{"formula": "HfZr5N6", "sg": "C2/m", "xc": "MACE-MPA-0 (machine-learned potential)", "remark": "without LO-TO splitting", "ω_max(Γ) [cm^-1]": 480}
{"formula": "SrLaInO4", "sg": "I4mm", "xc": "DFT-PBE", "remark": "without LO-TO splitting", "ω_max(Γ) [cm^-1]": 687}
{"formula": "Sn2GeSi", "sg": "P-4m2", "case": "-1% biaxial strain in the (001) plane", "xc": "PBE+D3", "remark": "doubtful: the k-mesh, or the interpolation on it, may be too coarse; without LO-TO splitting", "ω_max(Γ) [cm^-1]": 321}
{"formula": "Ti3CN2", "sg": "P-3m1", "xc": "MACE-MPA-0 (machine-learned potential)", "remark": "without LO-TO splitting", "ω_max(Γ) [cm^-1]": 656}
{"formula": "NaLiHg", "sg": "P-6m2", "case": "keeping the NaAuHg lattice", "xc": "RPBE", "remark": "without LO-TO splitting", "ω_max(Γ) [cm^-1]": 302}
{"formula": "ordered Ge0.25Si0.75", "sg": "Pmn2_1", "xc": "DFT-PBEsol", "remark": "without LO-TO splitting", "ω_max(Γ) [cm^-1]": 494, "observed": "Ge0.25Si0.75 (diamond-type random alloy, Fd-3m): highest zone-centre phonon = 502 cm⁻¹ (film, 300 K, Raman scattering)"}
{"formula": "Cs2SBr3I3", "sg": "R3m", "xc": "SevenNet-l3i5 (machine-learned potential)", "remark": "without LO-TO splitting", "ω_max(Γ) [cm^-1]": 235}
{"formula": "Mn2SnTiO6", "sg": "R3", "xc": "rigid-ion Morse (force field)", "remark": "without LO-TO splitting", "ω_max(Γ) [cm^-1]": 757}